Simulation summary

PBEsol run on SnAl2BaO6 (#155) (remark: doubtful: the gap is so narrow that the bands may be inverted) finished: mean electron mass = 0.19 m_e
PBEsol run on ordered Ge0.125Si0.875 (#146), shear strain of +2.25% between the [1-100] and [0001] directions finished: density of states within about 0.2 eV of the Fermi level = 0.129 states/eV per atom, energy relative to the unstrained cell = 1.774 meV/atom, shear stress = 1.357 GPa
rVV10 run on Al6N5As (#155) finished: energy of formation = -0.75 eV/atom
PBEsol+D3 run on zinc-blende ZnS (F-43m) (remark: without LO-TO splitting) finished: top optical phonon = 293 cm-1; vs observed: highest zone-centre phonon = 278 cm⁻¹ (at 16 K, by Raman scattering)
RPBE run on LaLiO2 (P3m1) finished: calculated smallest direct gap = 2.360 eV
LAK run on NbVO4 (#65), ε_biax = +2% in the (100) plane finished: calculated band gap = 0.00 eV
rev-vdW-DF2 run on ordered Ge0.25Si0.75O2 (#65), +1.6% (001) biaxial strain, out-of-plane dimension fixed finished: hole mass (harmonic mean over directions) = 1.382 m_e
LDA run on CoMnSb2As2 (#6) finished: net moment = 0.13 μB/atom
PBEsol run on Sn2NiCu5 (#6), ε_[001] = +1.6%, uniaxial finished: lattice constant a = 4.647 Å, lattice constant b = 4.268 Å, lattice constant c = 5.489 Å, density = 9.363 g/cm³, mean distance to the nearest neighbour = 2.580 Å, shortest distance from Cu to its first shell of neighbours = 2.548 Å
PET-OMat-S (machine-learned potential) run on CoNiAl2 (P4/mmm), +3% biaxial strain in the (001) plane finished: energy relative to the unstrained cell = 7.141 meV/atom, mean in-plane stress, positive in tension = 3.856 GPa
PBE run on Mn6SmGe4Si2 (#191) finished: energy of formation = -0.30 eV/atom
PET-OMat-S (machine-learned potential) run on Sn6WTi (#12) finished: lowest optical phonon at the zone centre (negative if imaginary) = -124.5 cm⁻¹